Computed values

We ran PBE on AlIn2GaP3As (Cm, no. 8) and found that its average distance from In to its 4 nearest neighbors is 2.593 Å and its average distance from Al to its 4 nearest neighbors is 2.420 Å.
We ran PBE+D3(BJ) on a 2D slab of Sb2SeTe2 (R3m, no. 160) (1 ML) and found that its cleavage energy Ecl is 0.48 J m⁻².
When the (11-20) surface plane of manganese zinc selenide (MnZn4Se5) (R3m, no. 160) (4.1 Å slab) is calculated with PBE, the γ_surf is 0.25 J m⁻².
When a neutral H interstitial in Mo2Se3Te (P3m1) (24-atom cell, from the pure elements) is calculated with PET-OMat-S+D3(BJ) (machine-learned potential), the defect formation enthalpy ΔHf is 0.43 eV.
When the (111) surface plane of Fe3Si (triiron silicide) (Pm-3m, no. 221) (8.3 Å slab) is calculated with PW91, the WF is 4.84 eV.
We ran PBEsol on Cs2PbSnBr5Cl (Amm2, no. 38) and found that its average distance from Cl to its 2 nearest neighbors is 2.762 Å.
We ran revPBE on a (0001)-cut slab of Sb (antimony) (around 7 angstroms thick, outermost antimony swapped out for tin) and found that its WF is 4.17 eV.
When the (010) surface plane of PtCu3 intermetallic (C2/m, no. 12) (6.8 Å slab) is calculated with PBEsol, the γ_surf is 2.04 J m⁻².
We ran PET-MAD-S 1.6 (machine-learned potential) on Ti12In2GaSn intermetallic (P-6m2, no. 187) and found that its bulk modulus K is 117 GPa.
As measured, GeSe (orthorhombic (GeS-type, Pnma)) has an ionisation energy of 5.47 eV (photoemission). We ran HSE06@PBE on a 2D slab of alpha-germanium selenide (1 ML) and found that its E_vac − E_VBM is 4.66 eV.
When a neutral vacancy on the Ga sublattice (site 2 of 2) in gallium aluminum nitride (Ga2AlN3) (P6_3mc, no. 186) (36 atoms per supercell) is calculated with PBE, the cell spin magnetic moment is 3 μ_B and the largest on-site spin moment is 0.503 μ_B.
When Pb on the In site (site 1 of 4) in gold indium tin antimonide (Au2In2SnSb) (Pmm2, no. 25) (1 of 8 replaced) is calculated with PBEsol, the density of states within about 0.4 eV of the Fermi energy is 0.413 states/eV per atom.
When a 2D slab of bismuth vanadium carbide (BiVC2) is calculated with HSEsol (remark: doubtful), the electron affinity χ is 5.30 eV.
We ran HSE06@PBE on Al5GaN6 (P31m) and found that its calculated widest band gap in the vicinity of the Fermi level is 5.132 eV and its calculated HOMO-LUMO gap is 5.132 eV.
When sodium lithium niobium oxide (NaLiNb2O6) (R3, no. 146) is calculated with MACE-MPA-0 (machine-learned potential), the cell volume per atom is 12.0 Å³/atom.
When Ba2SrHf2TiO9 (Cmmm, no. 65) is calculated with PBEsol+U (remark: doubtful: the cell and its end members may not have kept one structure), the enthalpy of mixing ΔH_mix from the Cmmm end members Ba2SrTi3O9 and Ba2SrHf3O9 is 3.289 meV per atom.